DFT results

Task: estimate the MGGAC result for MgBa2B2S6 (space group C2/m).
Answer: computed band gap Eg 2.63 eV

Q: What does r²SCAN give for Al substituting for Ga in LiZn2GaSe4 (space group I-42m) (1 in 4)?
A: The cell parameter a is 5.737 Å, the unit-cell edge length c is 11.13 Å, the mean dopant–neighbour distance over the 4 closest atoms is 2.395 Å and the relative change in mean atomic volume is -0.089 %.

Q: What does BEEF-vdW give for O_S in InSc2S4 (space group I41/amd) (1/16 substitution) (remark: doubtful: it includes the strain energy of another functional's geometry)?
A: The ΔE_sub is -2.62 eV.

Q: What does r²SCAN give for Fe_As in CdAs2 (space group I4122) (1/16 substitution)?
A: The total spin magnetic moment of the cell is 3 μB and the maximum site-projected spin moment is 2.981 μB.

Task: estimate the WC result for a neutral Co interstitial in Rb2CoI4 (space group P21/m) (28-atom cell).
Answer: total spin magnetic moment of the cell 13 μB and maximum site-projected spin moment 2.270 μB

Q: What does r²SCAN give for Ni5Ir(10-10) surface (space group P-62m) (11.3-Å-thick slab)?
A: The E_vac − EF is 4.37 eV.

Q: What does DFT-LDA give for Ca substituting for Ga in zinc-blende GaSb (space group F-43m) (1 in 16)?
A: The computed E_gap (HOMO-LUMO) is 0.000 eV.

Task: estimate the LC-ωPBE result for Ni_Mn in orthorhombic perovskite MnLaO3 (1/8 substitution) (remark: doubtful: the cell isn't fully relaxed).
Answer: computed maximum bandgap in the neighbourhood of the Fermi energy 6.424 eV, computed E_gap (HOMO-LUMO) 6.424 eV, total spin magnetic moment of the cell 29 μB and maximum site-projected spin moment 4.301 μB
In experiments on MnLaO3 (Pnma), the band gap is 1.1 eV (approximate, p-type).

Task: estimate the HSE result for Pd2Te3(11-20) surface (space group R-3) (10.6-Å-thick slab).
Answer: computed band gap Eg 0.00 eV

Q: What does HSE give for the (010) surface of Rb2MgZn2Se4 (space group C2/m) (6.0 Å film)?
A: The CBM depth below vacuum is 2.61 eV.

Task: estimate the MACE-MPA-0 (machine-learned potential) result for Zr2SrBaO6 (space group I-42m) (remark: without LO-TO splitting).
Answer: highest phonon wavenumber at q = 0 (without LO–TO splitting) 745 cm⁻¹

Task: estimate the r²SCAN result for WTa8 (space group I4/mmm).
Answer: average DOS within approximately ±0.2 eV of the Fermi level 1.135 states/eV per atom

Task: estimate the r2SCAN+rVV10 result for an atomically thin sheet of ordered WS1.5Te0.5 (remark: doubtful).
Answer: CBM depth below vacuum 4.34 eV

Q: What does HSE give for SnAgNi2(100) surface (space group Ama2) (6.6-Å-thick slab)?
A: The average DOS within approximately ±0.2 eV of the Fermi level is 0.371 states/eV per atom.

Task: estimate the HSE result for a sheet of CaPb2O2Cl2 (space group C2/m) (2 layers).
Answer: CBM effective mass 0.43 m_0

Task: estimate the r²SCAN result for Nb_Ta (site 3 of 4) in V2Ta4C3 (space group P3m1) (1/16 substitution).
Answer: cell parameter a 3.051 Å, unit-cell edge length c 14.38 Å, mean dopant–neighbour distance over the 3 closest atoms 2.181 Å and relative change in mean atomic volume 0.096 %

Task: estimate the GGA-PBEsol result for Ag2SiTe3 (space group Cc).
Answer: average volume per atom 29.3 Å³/atom

Task: estimate the r²SCAN result for a thin (10-11)-oriented layer of Mo2O3 (roughly 10 angstroms thick).
Answer: E_vac − EF 3.96 eV

Task: estimate the GGA-PBEsol result for VCoSi (space group F-43m).
Answer: average volume per atom 12.8 Å³/atom
Experimentally, VCoSi (Pnma) has a volume of 12.23 Å³/atom (293 K, diffraction).

Task: estimate the r²SCAN result for Sn_Sb (site 2 of 2) in ordered GaAs0.4Sb0.6 (space group I-4m2) (1/9 substitution).
Answer: cell parameter a 4.195 Å, unit-cell edge length c 29.91 Å, mean dopant–neighbour distance over the 4 closest atoms 2.597 Å and relative change in mean atomic volume 0.017 %

Q: What does r²SCAN give for V2Ta3C5(100) surface (space group C2/m) (17.7-Å-thick slab)?
A: The mean nearest-neighbour distance is 2.067 Å, the film thickness (nucleus to nucleus) is 16.54 Å and the shortest interatomic distance d_min is 1.908 Å.

Task: estimate the HSE result for Cu4Pd4Pt(100) surface (space group I4/mmm) (8.0-Å-thick slab).
Answer: E_vac − EF 4.85 eV

Task: estimate the r²SCAN result for Se_P (next to 4 Ga) in Al2Ga4P3As3 (space group P-4m2) (x_Se = 8.33%).
Answer: computed maximum bandgap in the neighbourhood of the Fermi energy 1.515 eV and computed E_gap (HOMO-LUMO) 0.000 eV

Q: What does GGA-PBEsol give for MnCaF6 (space group C2/m) (remark: without LO-TO splitting)?
A: The highest phonon wavenumber at q = 0 (without LO–TO splitting) is 635 cm⁻¹.

Task: estimate the HSE06@PBE result for anatase HfO2(110) surface (5.6-Å-thick slab).
Answer: computed band gap Eg 5.51 eV
Measurements on bulk HfO2 (monoclinic, P21/c) find a band gap of 6.0 eV (approximate).

Q: What does HSE give for In3Au2Sb (space group P-4m2)?
A: The bulk elastic modulus is 68 GPa.

Task: estimate the r2SCAN+SOC result for Nb substituting for Ti in Ti3Si (space group Pm-3n) (1 in 24).
Answer: average DOS within approximately ±0.4 eV of the Fermi level 1.322 states/eV per atom

Task: estimate the GGA-PBEsol result for Al2CuRu3(10-10) surface (space group P-3m1) (3.6-Å-thick slab).
Answer: E_vac − EF 4.52 eV

Task: estimate the GGA-PBEsol result for NbCrCN(11-20) surface (space group R3m) (7.6-Å-thick slab).
Answer: net spin moment 0.06 Bohr magnetons per atom

Q: What does HSE give for As_N in PNO (space group Cc) (x_As = 12.5%)?
A: The computed maximum bandgap in the neighbourhood of the Fermi energy is 4.285 eV and the computed E_gap (HOMO-LUMO) is 4.285 eV.

Q: What does r²SCAN give for neutral V_Cu (next to 6 Cu and 6 Pt) in Cu3Pt2 (space group P42/m) (Cu-rich environment, 40 atoms per supercell)?
A: The ΔEf is 1.48 eV.

Q: What does GGA-PBEsol give for CoFe4(001) surface (space group Fmmm) (9.9-Å-thick slab)?
A: The net spin moment is 2.37 Bohr magnetons per atom.